LDA run on ordered Ba0.25Sr0.75O2 (Pmm2, orthorhombic), under +2.25% shear between [001] and [100] finished: computed min. direct gap = 2.585 eV
PBEsol run on Ti10Mn8FeCo (I4/mmm, tetragonal) finished: E_f = -0.33 eV atom⁻¹
WC run on Ti2VSi2 (P4/mbm, tetragonal) finished: average DOS within approximately ±0.2 eV of the Fermi level = 0.556 states/eV per atom
r²SCAN run on YPd (Pm-3m) finished: incompressibility = 97 GPa
AM05 run on Fe3PtPdNi7 (Pmmm) finished: average DOS within approximately ±0.4 eV of the Fermi level = 0.915 states/eV per atom, near-E_F spin polarization = -59.62 %, maximum site-projected spin moment = 2.965 Bohr magnetons
MS2 run on YHfPt2 (P4/mmm) (remark: doubtful: it includes the strain energy of another functional's geometry) finished: E_f = -1.05 eV atom⁻¹
MACE-MPA-0 (machine-learned potential) run on Bi2S3 (Pccn) finished: mean atomic volume = 29.8 A^3/atom [measured: Bi2S3 (Pnma): volume 25.35 Å³/atom (diffraction)]
r²SCAN+rVV10 run on YPt3Ge (P4mm) finished: E_f = -0.99 eV atom⁻¹
LDA run on Fe9Co2Mn (P4/mmm, tetragonal) (remark: doubtful: it includes the strain energy of another functional's geometry) finished: E_f = 0.17 eV atom⁻¹
MGGAC run on Ni4Ru3Al (Pmmm), +1.5% biaxial strain in the (001) plane finished: computed band-gap energy = 0.00 eV
HSE06 run on Gd2Ni8GaGe (Immm, orthorhombic) finished: average DOS within approximately ±0.4 eV of the Fermi level = 0.394 states/eV per atom, near-E_F spin polarization = 6.54 %, maximum site-projected spin moment = 7.144 Bohr magnetons
LAK run on In2Si2O7 (C2/m), +0.8% uniaxial strain along [001] finished: computed band-gap energy = 3.81 eV
HSE12s run on moncheite (PtTe2), +1% (0001) biaxial strain (remark: doubtful) finished: ⟨v_F⟩ = 5.290 10⁵ m/s
MS1 run on Cd5BeS3Se3 (P3m1, trigonal) finished: computed min. direct gap = 1.228 eV
PBEsol run on La2Co2PbGe3Si2 (C2) finished: average DOS within approximately ±0.4 eV of the Fermi level = 0.388 states/eV per atom
HISS run on La5Sn2O12 (C2/m) finished: computed band-gap energy = 0.00 eV
r²SCAN+SOC run on Sr2SiO4 (I4/mmm) finished: computed band-gap energy = 4.68 eV
r²SCAN+D3(BJ) run on C9H8ClNO3 (P-1, triclinic), at a pressure of 1.5 GPa (remark: doubtful: the cell isn't fully relaxed) finished: mean atomic volume = 9.5 A^3/atom [measured: C9H8ClNO3 (P-1) at ambient pressure: volume 10.76 Å³/atom (120 K, diffraction)]
mBJ run on KIrF6 (R-3m, rhombohedral) finished: magnetization M = 0.25 Bohr magnetons per atom
MS0 run on ZrHfCrC (P-6m2), on the lattice of ZrWCrC finished: computed band-gap energy = 0.00 eV
r²SCANh run on BiY2FeO6 (R3, rhombohedral) (remark: not the ground state) finished: maximum site-projected spin moment = 4.095 Bohr magnetons
r²SCAN run on Cs2PbF2Br2Cl2 (Fmmm, orthorhombic) finished: mean atomic volume = 31.7 A^3/atom
PBEsol run on Ni6AlGaSi4 (P6/mmm) finished: mean atomic volume = 12.8 A^3/atom
HSE06 run on MoReGaC (P-3m1, trigonal) (remark: without LO-TO splitting) finished: top zone-centre optical mode = 619 1/cm
PBEsol+DMFT run on K2NiF4-type La2NiO4, under +1.8% shear between [100] and [001] (remark: not the ground state) finished: maximum dynamically screened moment of a d shell in the paramagnetic state = 1.826 Bohr magnetons, highest instantaneous on-site magnetic moment of the d electrons = 1.881 Bohr magnetons
PBEsol run on CaCuSb2 (P4/nmm, tetragonal) finished: E_f = -0.51 eV atom⁻¹
optB86b-vdW run on TiIrRhIn (I-4m2, tetragonal) (remark: doubtful: it includes the strain energy of another functional's geometry) finished: E_f = -0.63 eV atom⁻¹
PBEsol run on Zr3Pb3C4Ge2 (Pmm2, orthorhombic) finished: E_f = 0.74 eV atom⁻¹
mBEEF run on Mo2ZnC (R-3m) finished: computed band-gap energy = 0.00 eV
PET-OMat-S (machine-learned potential) run on UIrPb2 (Immm) finished: lowest q = 0 optical phonon frequency ν_opt (minus sign if imaginary) = -26.85 1/cm
rev-vdW-DF2 run on SiTe (Cmc21, orthorhombic), +0.75% [001] uniaxial strain finished: mean atomic volume = 28.7 A^3/atom
PBEsol run on Cd2SnO4 (Fddd, orthorhombic) finished: median energy of optical transitions = 5.244 eV, directionally averaged hole effective mass (harmonic mean) = 2.712 m_0